HSE12s predicts that rhombohedral Mo₆Ta [R3̄m] has a volume of 15.7 Å³/atom.
r2SCAN+rVV10 gives trigonal ordered ZrS₁.₅Te₀.₅ [P3m1] a lattice constant a of 3.744 Å, a lattice constant c of 12.26 Å, a density of 4.532 g/cm³, a mean distance to the nearest neighbour of 2.621 Å, a shortest distance from S to its first shell of neighbours of 2.538 Å and a longest distance from S to its first shell of neighbours of 2.584 Å.
B3PW91 predicts that orthorhombic PbHgSe₂ [Pmc2₁] has a calculated smallest direct gap of 2.085 eV.
r2SCAN gives tetragonal GeS₂ [I4̄2d] a lattice constant a of 5.660 Å, a lattice constant c of 9.031 Å, a density of 3.139 g/cm³, a mean distance to the nearest neighbour of 2.227 Å, a shortest distance from Ge to its first shell of neighbours of 2.227 Å and a longest distance from Ge to its first shell of neighbours of 2.227 Å. Measurements on it find a = 5.48, c = 9.14 Å (II). Measurements on GeS2 (orthorhombic, Fdd2) find a density of 3.01 g/cm³ (298 K).
HSE06 predicts that tetragonal Ba₂GeO₄ [I4/mmm] has a calculated smallest direct gap of 4.580 eV.
HSE12+SOC gives ZrNb3C2N2 [P3m1] a calculated band gap of 0.00 eV.
r2SCAN+D3(BJ) gives tetragonal GaAgZn₂Ba [I4mm] a density of states within about 0.4 eV of the Fermi level of 0.474 states/eV per atom and an energy of mixing from BaZn3Ga and BaAg3Ga in the I4mm structure of -4.759 meV/atom.
SevenNet-0 (machine-learned potential) gives rhombohedral TaLi₇O₆ [R3] (-1.5% biaxial strain in the (11-20) plane) an energy relative to the unstrained cell of 2.149 meV/atom and a mean in-plane stress, positive in tension of -2.413 GPa.
HSE06 gives monoclinic Cu₃Ga₂YO₆ [C2/m] a density of 5.778 g/cm³, a mean distance to the nearest neighbour of 1.908 Å, a lattice constant a of 5.456 Å, a lattice constant b of 9.451 Å, a lattice constant c of 6.022 Å and a β of the conventional cell of 107.6 °.
PET-OMat-S (machine-learned potential) gives Ir2Si3Ge [Pm] a shear modulus (Hill average) of 68.83 GPa, a Young's modulus (Hill average) of 180.4 GPa, a highest zone-centre vibration of the computed cell of 444.4 cm⁻¹, an energy of mixing from IrGe2 and IrSi2 in the Pnnm structure of 1.579 meV/atom, a Poisson's ratio (Hill average) of 0.310 and a longitudinal speed of sound in a polycrystal of 5.192 km/s.
HISS+SOC predicts that Rb3AlGa2Bi3H3 [R3] (remark: doubtful: the gap is so narrow that the bands may be inverted) has a mean electron effective mass of 0.03 m_e.
HSE06 gives Mg2Ge4Te2SSe3 [Cm] a calculated band gap of 0.65 eV.
DD-RSH-CAM predicts that monoclinic ordered CuBS₁.₅Se₀.₅ [C2] (-2% biaxial strain in the (001) plane) has a calculated smallest direct gap of 2.819 eV.
HSE06 predicts that monoclinic ordered Mg₀.₂₅Cd₀.₇₅Te [C2/m] has a volume of 28.1 Å³/atom.
SevenNet-l3i5 (machine-learned potential) gives rhombohedral Sn₂In₃GeSb₃ [R3] a formation energy of 0.02 eV/atom.
r2SCAN predicts that monoclinic Bi₂Se₃ [P2₁/m] (-4.5% biaxial strain in the (100) plane, other dimensions held) (remark: doubtful) has a static dielectric constant of 45.9. In the lab, unstrained Bi2Se3 (rhombohedral tetradymite, R-3m) shows a static permittivity of 113 (in the basal plane).
HSE06 predicts that hexagonal Pd₅Co [P6̄2m] has a volume of 14.6 Å³/atom.
PET-MAD-S 1.6+D3(BJ) (machine-learned potential) gives Ca3SeC3 [Cmmm] (+1.5% uniaxial strain along [010]) a lowest optical phonon at the zone centre (negative if imaginary) of 52.17 cm⁻¹.
LAK gives trigonal SnPb₅S₅Te [P3m1] (remark: doubtful: it includes the strain energy of another functional's geometry) a formation energy of -0.58 eV/atom.
HSE06 gives hexagonal MnGe [P6/mmm] a net magnetic moment of 1.92 μB/atom. Experiment gives MnGe (cubic B20 (FeSi type), P213) a saturation moment per atom of 1 μB (ceramic, high-field magnetisation).
GFN1-xTB (tight binding) predicts that NiSi2 [Fm-3m] (+0.75% biaxial strain in the (110) plane) has a lowest optical phonon at the zone centre (negative if imaginary) of 170.7 cm⁻¹.
r2SCAN+rVV10 predicts that YAgS2 [P-421m] has a volume of 21.6 Å³/atom.
PBEsol gives monoclinic SnGe₂SeTe₂ [Cm] a lattice constant a of 7.232 Å, a lattice constant b of 4.173 Å, a lattice constant c of 10.46 Å, a density of 6.296 g/cm³, a mean distance to the nearest neighbour of 2.841 Å and a mean distance from Te to its 3 nearest neighbours of 2.849 Å.
HSE06 gives Li2MgC2O6 [R-3m] a volume of 10.1 Å³/atom.